DFT results

[GLLB-SC] indium(I) bromide, 2D form: calculated smallest direct gap = 4.126 eV
[MACE-MPA-0 (machine-learned potential)] ordered W0.125Mo0.875N [P-6m2]: shear modulus (Hill average) = 210.2 GPa, Young's modulus (Hill average) = 540.9 GPa, elastic constant C11 = 682.2 GPa, elastic constant C12 = 293.1 GPa, elastic constant C13 = 248.6 GPa, elastic constant C33 = 864.5 GPa
[PBE0@PBE] sodium tetrafluoroaurate [I4/mcm]: calculated band gap = 4.89 eV
[revTPSS] Ca1 Hf1 O6 Ru2 [R32]: net magnetic moment = 0.20 μB/atom
[PBE] cubic perovskite cesium cadmium fluoride [Pm-3m]: volume = 18.9 Å³/atom
[PBEsol] ordered HfGe0.5Si1.5 [C2]: lowest optical phonon at the zone centre (negative if imaginary) = 119.4 cm⁻¹
[optB88-vdW] cubic perovskite calcium titanate: bulk modulus = 183 GPa; vs measured: CaTiO3 (orthorhombic perovskite, Pnma): bulk modulus = 170.9 GPa (single crystal, single-crystal XRD equation of state)
[r2SCAN+rVV10] Co1 Ni1 [Pm-3m] (remark: doubtful: the cell is unstable against strain in DFT): shear modulus (Hill average) = 51.87 GPa, Young's modulus (Hill average) = 142.5 GPa, elastic constant C11 = 198.6 GPa, elastic constant C12 = 183.4 GPa, elastic constant C44 = 138.5 GPa, Poisson's ratio (Hill average) = 0.374; vs measured: Co1 Ni1 (fcc, Fm-3m): shear modulus = 69.6 GPa, Young's modulus = 183.4 GPa (tensile test)
[PBEsol] AuTe2I [Pmma], -3% biaxial strain in the (001) plane (remark: doubtful): density of states within about 0.2 eV of the Fermi level = 0.131 states/eV per atom
[r²SCAN] Al4 Fe1 O7 [Cmcm]: net magnetic moment = 0.33 μB/atom
[PBE+U] Cd1 F7 K1 V1 [Cmcm]: lattice constant a = 6.747 Å, lattice constant b = 10.77 Å, lattice constant c = 8.356 Å
[PET-OMat-S (machine-learned potential)] Al2 F9 Fe1 [P-3m1], +1% biaxial strain in the (0001) plane: volume = 13.1 Å³/atom